crystal  symmetry  system  theory  remark  result  experimental value
trigonal ordered In₀.₇₅Al₀.₂₅P  P3m1  -  PET-OMAD-S (machine-learned potential)  -  bulk modulus B 69 GPa  -
tetragonal LuNi₄P₂  P4₂/mnm  (100) in-plane biaxial strain of +1.5%  GGA-PBEsol  -  mean atomic volume 12.4 Å³/atom  -
LiNbO2  P63/mmc  -  GGA-PBE  -  lowest optical phonon frequency at Γ (imaginary shown as negative) 65.08 1/cm; average ε_∞ 8.628  -
SnBrI  -  two-dimensional crystal, with the lattice vectors of PbBrI  GGA-PBEsol  doubtful  reciprocal of the direction-averaged inverse hole effective mass 1.923 m_e  -
orthorhombic SnSi₁₁  C222  3 GPa  r²SCAN  -  calculated bandgap energy 0.00 eV  -
orthorhombic ordered Pd₂Ge₀.₇₅Si₀.₂₅  Pmm2  4 GPa  GGA-PBEsol  -  mean atomic volume 14.1 Å³/atom  -
hexagonal Hf₆NiSb₂  P6̄2m  (0001)-plane biaxial strain: +1%, cell clamped out of plane  GGA-PBEsol  -  density of states within about 0.2 eV of the Fermi energy 0.573 states/eV per atom; ΔE vs. the undeformed cell 3.897 meV atom⁻¹; average in-plane stress (tensile positive) 3.163 GPa  -
hexagonal Ni₂Si  P6₃/mmc  with the lattice vectors of Ni₂Ge  revTPSS  -  magnetization M 0.00 μ_B/atom  -
CuPt-ordered InP₀.₅As₀.₅  -  (0001) in-plane biaxial strain of -1%  MACE-MPA-0 (machine-learned potential)  -  lowest optical phonon frequency at Γ (imaginary shown as negative) 51.94 1/cm  -
orthorhombic Ga₂AlPAs₂  Imm2  under uniaxial strain of -1.2% in the [001] direction  GGA-PBE  -  longest P bond length in the first coordination shell 2.401 Å; mean transverse strain ε_trans 0.373 %  -
CsCl-type CaTl  -  -  GGA-PBEsol  -  mean atomic volume 27.9 Å³/atom  volume = 28.47 Å³/atom (diffraction)
trigonal ordered In₀.₇₅Ga₀.₂₅Se₀.₇₅S₀.₂₅  P3m1  -  PBE+rVV10L  -  reciprocal of the direction-averaged inverse hole effective mass 0.138 m_e  -
In3Ga3WO12  R3  -  PET-MAD-S 1.6+D3(BJ) (machine-learned potential)  -  bulk modulus B 167 GPa  -
Ta2NbW2C5  C2/m  +1.5% uniaxial strain along [001]  optB88-vdW  -  calculated bandgap energy 0.00 eV  -
cubic KInSn  F4̄3m  -  PET-OMAD-S (machine-learned potential)  -  mean atomic volume 32.4 Å³/atom  -
RuCo2Ni2Si10  R-3m  -1% biaxial strain in the (0001) plane  GGA-PBE  -  density of states within about 0.4 eV of the Fermi energy 0.248 states/eV per atom  -
cubic TiAgAl₂  Fm3̄m  -  GGA-PBE  -  density of states within about 0.2 eV of the Fermi energy 0.857 states/eV per atom; mean Fermi velocity ⟨v_F⟩ 2.834 10⁵ m/s; spin polarisation in the vicinity of the Fermi level 33.43 %; largest on-site spin moment 0.547 Bohr magnetons; polarization-averaged intraband plasma energy 3.750 eV; ρ_0λ averaged over transport directions 11.82 10⁻¹⁶ Ω m²  -
orthorhombic GaAlPBi  Pmm2  -  GGA-PBEsol  -  lowest optical phonon frequency at Γ (imaginary shown as negative) 52.34 1/cm  -
hexagonal AlB₂  P6/mmm  -  MACE-MPA-0 (machine-learned potential)  -  mean atomic volume 8.4 Å³/atom  -
trigonal ordered MgS₀.₅Se₀.₅  P3m1  -  PBEsol+U  -  mean atomic volume 24.3 Å³/atom  -
alpha-WSi₂  -  -  GGA-PBE  -  mean atomic volume 13.7 Å³/atom  volume = 13.48 Å³/atom (diffraction)
ScCu3S3  R-3  -  GGA-PBEsol  -  lattice constant a 6.474 Å; unit cell dimension c 18.18 Å; crystallographic density D_x 5.010 g/cm3; average nearest-neighbor distance ⟨d_NN⟩ 2.314 Å  -
tetragonal ordered Mg₀.₅Zn₀.₅Se  P4/mmm  -  GGA-PBE  -  bulk modulus B 65 GPa  -
hexagonal MoReS₂Se₂  P6̄m2  (0001)-plane biaxial strain: +1%, cell clamped out of plane  LDA  -  density of states within about 0.2 eV of the Fermi energy 0.549 states/eV per atom  -
trigonal Sn₃N₄  P31c  -  GGA-PBEsol  -  lattice constant a 9.106 Å; unit cell dimension c 6.590 Å; crystallographic density D_x 5.785 g/cm3; average nearest-neighbor distance ⟨d_NN⟩ 2.030 Å; shortest bond length from Sn to its first coordination sphere 2.025 Å; longest Sn bond length in the first coordination shell 2.060 Å  Sn3N4 (γ, spinel, Fd-3m): density = 7.42 g/cm³
monoclinic ordered Hf₀.₅Zr₀.₅AsP  Pm  under uniaxial strain of +1.2% in the [100] direction  GGA-PBE  -  calculated bandgap energy 0.00 eV  -
tetragonal Sn  P4/nmm  -  GGA-PBEsol  doubtful: this method may have relaxed the cell to another structure than the given one  mean atomic volume 26.2 Å³/atom  Sn (I41/amd): volume = 27.05 Å³/atom (diffraction)
monoclinic CoPtNi₂Si₄  Pm  (001)-plane biaxial strain: +2.4%, cell clamped out of plane  r²SCAN  -  density of states within about 0.2 eV of the Fermi energy 0.284 states/eV per atom; ΔE vs. the undeformed cell 18.96 meV atom⁻¹; average in-plane stress (tensile positive) 9.518 GPa  -
cubic LiZnAuSn  F4̄3m  -  r²SCAN  -  enthalpy of formation -0.22 eV/atom  -
MgCdGe2O6  R3  -  GGA-PBE  -  lattice constant a 5.113 Å; unit cell dimension c 14.46 Å; crystallographic density D_x 5.751 g/cm3; average nearest-neighbor distance ⟨d_NN⟩ 1.955 Å  -
CaCH2O3Cl  C2/m  -2% biaxial strain in the (001) plane  r²SCAN  -  lattice constant a 9.611 Å; unit-cell edge length b 7.181 Å; unit cell dimension c 6.877 Å; crystallographic density D_x 2.487 g/cm3; average nearest-neighbor distance ⟨d_NN⟩ 1.402 Å; shortest bond length from C to its first coordination sphere 1.258 Å  CaCH2O3Cl (C2/m): b = 7.38 Å (single crystal, 297 K, single-crystal X-ray diffraction, on the paper's own axes)
Ca6SiGeO2  Imm2  +2.4% uniaxial strain along [100]  GGA-PBE  -  lattice constant a 6.847 Å; unit-cell edge length b 9.425 Å; unit cell dimension c 6.689 Å; crystallographic density D_x 2.871 g/cm3; average nearest-neighbor distance ⟨d_NN⟩ 2.525 Å; shortest bond length from Ge to its first coordination sphere 3.075 Å  -